Calculated properties

We ran SevenNet-0 (machine-learned potential) on LiNbO3-type LiTaO3 and found that its atomic volume is 10.9 A^3/atom. Experimentally, LiTaO3 (R3c) has a volume of 10.56 Å³/atom (diffraction).
When a 2D form of SnSSe (180°-twisted bilayer, Se-on-Se stacking) is calculated with PBEsol+D3 (remark: doubtful), the ionization energy is 6.30 eV.
We ran PBE+D3(BJ) on a 2D form of InGaSSe (bilayer, one layer rotated by 180°, Se at the hollow site) and found that its ionization energy is 5.78 eV.
We ran MEAM (force field) on CoMn [P-6m2, #187] and found that its atomic volume is 11.5 A^3/atom.
We ran PET-OMat-S (machine-learned potential) on Mo6SiGe [Pm-3, #200] (superlattice period 1 + 1) and found that its Debye temperature from elastic constants is 475.8 K.
When LiCuTa2O6 [R-3, #148] (superlattice period 2 + 2) is calculated with r2SCAN, the atomic volume is 10.8 A^3/atom.
When Pd3CoSeSTe2 [P3m1, #156] (superlattice period 1 + 1) is calculated with PET-OMat-S (machine-learned potential), the formation energy from the elements is -0.22 eV per atom.
When Sc2TaNbRu4 [P4/mmm] (1 + 1 superlattice) is calculated with PBE, the density of electronic states g(E) within roughly 0.4 eV on either side of the Fermi level is 0.266 states/eV per atom.
We ran SevenNet-0 (machine-learned potential) on BaSrHf2O6 [Fm-3m, #225] and found that its atomic volume is 14.5 A^3/atom.
When a 2D form of InTe is calculated with PBE+D3, the electron affinity is 3.87 eV.
We ran PBE+D3(BJ) on ZrSnSSe3 [P3m1, #156] (superlattice period 1 + 1) and found that its mass density is 5.425 g cm⁻³, its nearest-neighbor distance averaged over all atoms is 2.661 Å, its lattice parameter a is 3.759 Å, its c is 11.98 Å, its mean interatomic distance between tin and its 6 nearest neighbouring atoms is 2.707 Å and its mean interatomic distance between zirconium and its 6 nearest neighbouring atoms is 2.638 Å.
We ran LDA on 4H-ZnSe and found that its atomic volume is 21.8 A^3/atom. In experiments on ZnSe (F-43m), the volume is 22.76 Å³/atom (diffraction).